crystal; space group; system; method; remark; result; experimental value
YRh2Si2; I4/mmm; at 2 GPa; r2SCAN; -; V/N 16.1 Å^3/atom; -
bilayer iridate Sr₃Ir₂O₇; I4/mmm, no. 139; -; PBEsol; -; "mass per unit volume 8.006 g/cm3; average distance from each atom to its closest neighbor 2.118 angstrom; a-axis length 3.922 angstrom; c-axis length 20.48 angstrom; average distance from the Ir site to its 6 nearest neighbors 1.984 angstrom"; a = 3.897, c = 20.892 Å (tetragonal Ruddlesden-Popper n=2, single crystal, 300 K, single-crystal x-ray diffraction)
t-Se; -; -3% uniaxial strain along [1-100]; LDA; -; computed E_g 0.28 eV; unstrained Se (hexagonal, P3121): band gap 1.74 eV (300 K, direct)
Hf1 Mg1 O7 Si2; C2, no. 5; +2.4% biaxial strain in the (010) plane, other dimensions held; HSE06@PBE; -; computed smallest direct gap 6.519 eV; -
I1 K1 Mg1 Ni1 O6; P312, no. 149; +1.2% biaxial strain in the (0001) plane; PBEsol; doubtful; harmonic mean of the directional hole effective masses 3.775 m_e; -
Ni2 Pd1; I4/mmm, no. 139; -; PET-OMat-S (machine-learned potential); -; V/N 12.4 Å^3/atom; -
Ag2 Na1 P1 S4; I-42m, no. 121; -; MACE-MPA-0 (machine-learned potential); -; V/N 22.9 Å^3/atom; -
C1 In3 Ni9; P4/mmm, no. 123; -; PBE; -; N(E) within ~0.4 eV of E_F 0.770 states/eV per atom; -
CuS; P42/mmc; -3% uniaxial strain along [110]; MACE-MPA-0 (machine-learned potential); -; "E(ε) − E(0) 1.025 meV per atom; uniaxial stress σ (positive in tension) -0.593 GPa"; -
Bi1 O6 Ru2 Sc1; P4/mmm, no. 123; -; PBE; -; V/N 12.3 Å^3/atom; -
NaAlSi; P4/nmm; +0.75% uniaxial strain along [001]; PET-MAD-S 1.6 (machine-learned potential); without LO-TO splitting; highest optical phonon frequency at Γ 399 1/cm; -
Mg1 Mn2 Se3; Cmcm, no. 63; +3% biaxial strain in the (001) plane; mBJ; -; maximum atom-resolved spin moment 4.317 μ_B; -